Calculated properties

Compound  Space group  System  Theory  Remark  Result  measured
hexagonal Mn3Ge  -  +1.2% biaxial strain in the (11-20) plane  DFT (r2SCAN)  -  lowest zone-centre optic mode frequency (negative when imaginary) 111.8 cm⁻¹  -
Mg2SnGeP4  I-4  -  rMS-RPBEl  -  volume 24.0 Å3/atom  -
FeSbS  Pmn21  -  PBEsol+SOC  -  net spin moment 0.19 μ_B/atom  -
CaMgLuWO6  Cm  on the lattice of CaMgScWO6  DFT (r2SCAN)  -  lowest zone-centre optic mode frequency (negative when imaginary) 120.4 cm⁻¹  -
In2Sb2Te3SSe2  Pm  -  SCAN+rVV10  doubtful: the cell and its end members may not have kept one structure  energy of mixing ΔE_mix (reference states: InSbS2Se and InSbTe2Se, both in space group P21/m) 32.30 meV/atom  -
CsMgAgSe2  Cmme  -  DFT (r2SCAN)  -  static k value 8.8  -
CoSi  P21/c  -  MS1  -  volume 10.5 Å3/atom  -
TiCu2Al2  I4/mmm  -  LDA+SOC  -  D(E) averaged from about 0.2 eV below to about 0.2 eV above E_F 0.620 states/eV per atom; largest local magnetic moment (spin contribution) 0.018 Bohr magnetons  -
CsCuF5  Immm  -  PET-MAD-S 1.6 (machine-learned potential)  without LO-TO splitting  maximum zone-center phonon frequency (no LO-TO splitting) 671 cm⁻¹  -
Ga2SiSe  I-42d  -  DFT (PBEsol)  doubtful  static k value 16.4  -
LiBeAs  P63/mmc  -  DFT (r2SCAN)  -  D(E) averaged from about 0.2 eV below to about 0.2 eV above E_F 0.077 states/eV per atom  -
Zn2Al  Cmmm  -  PET-OMAD-S (machine-learned potential)  without LO-TO splitting  maximum zone-center phonon frequency (no LO-TO splitting) 260 cm⁻¹  -
Sr2AuP  R-3m  -  PET-OMAD-S (machine-learned potential)  -  Voigt–Reuss–Hill shear modulus 21.16 GPa; Hill-averaged Young's modulus 52.56 GPa; energy difference ΔE with respect to the Fm-3m phase 61.74 meV/atom; Poisson's ratio from the Hill-averaged bulk and shear moduli 0.242; polycrystalline longitudinal elastic wave velocity v_l 3.345 km s⁻¹; shear sound speed (polycrystalline) 1.951 km s⁻¹  -
ordered GaP0.2As0.8  I-4m2  +1.6% biaxial strain in the (001) plane  TM  doubtful: the cell may not be fully relaxed  volume 22.3 Å3/atom  -
Mn2CoGe  F-43m  +3% shear strain between [110] and [001]  DFT (LDA)  doubtful  net spin moment 0.76 μ_B/atom  unstrained Mn2CoGe (F-43m): saturation moment per atom = 0.7475 μB (polycrystal, 5 K, SQUID)
Ti2CuAl  Amm2  on the lattice of Sc2CuAl  rev-vdW-DF2  -  D(E) averaged from about 0.2 eV below to about 0.2 eV above E_F 1.496 states/eV per atom; average Fermi velocity 1.828 10⁵ m/s  -
TaTiHf2Nb2Si4  P2/m  -  hybrid DFT (HSE06)  -  D(E) averaged from about 0.4 eV below to about 0.4 eV above E_F 0.264 states/eV per atom; highest Γ-point phonon frequency of the simulation cell 483.5 cm⁻¹; energy of mixing ΔE_mix (reference states: TaTiNb4Si4 and TaTiHf4Si4, both in space group P4/m) -6.333 meV/atom  -
tetragonal PbTiO3  -  +2.4% shear strain between [100] and [001]  PBE0-1/3  -  calculated direct gap E_g,dir 5.246 eV  -
Ba3MgO4  Pm-3m  -  DFT (PBEsol)  -  bulk elastic modulus 84 GPa  -
RbLi2Sb  R-3m  -  WC  -  harmonic average of the effective mass of holes over crystal directions 0.287 m0; Voigt–Reuss–Hill shear modulus 13.34 GPa; Hill-averaged Young's modulus 31.89 GPa; single-crystal elastic constant C11 60.97 GPa; single-crystal elastic constant C12 8.94 GPa  -
La8AgAuAl2  I4/mmm  -  r2SCAN+SOC  -  calculated bandgap energy 0.00 eV  -
CoBi2O6  P-31m  -  PBEsol+SOC  -  net spin moment 0.35 μ_B/atom  -
Ba2ScFeO6  Fm-3m  -  LAK  not the ground state  formation energy -2.76 eV atom⁻¹  -
zinc-blende MgSe  F-43m  -  DFT (LDA)  -  volume 25.3 Å3/atom  -
Cs2AgBr  P4/mmm  on the lattice of Cs2AgI  MGGAC  -  calculated bandgap energy 0.94 eV  -
CuFeI4  I-4  -  DFT (PBEsol)  not the ground state  formation energy -0.34 eV atom⁻¹  -
Ba2Fe2Rh2SbAs3  C2  -  DFT (r2SCAN)  without LO-TO splitting  maximum zone-center phonon frequency (no LO-TO splitting) 283 cm⁻¹  -
Zr5In3  Cmmm  -  optPBE-vdW  -  formation energy -0.23 eV atom⁻¹  -
HgBe4STe4  R3m  -  DFT (r2SCAN)  doubtful  average electron effective mass 0.52 m0  -
Fe6Co2NiSi3  Imm2  -  optB88-vdW  doubtful: it includes the strain energy of another functional's geometry  formation energy -0.29 eV atom⁻¹  -
ordered Hg0.5Zn0.5Se  Cm  at 4 GPa  PBE0-1/3  -  calculated direct gap E_g,dir 2.211 eV  -
Cu2GeSSe2  Cmc21  -  HLE16  doubtful  harmonic average of the effective mass of holes over crystal directions 1.310 m0  -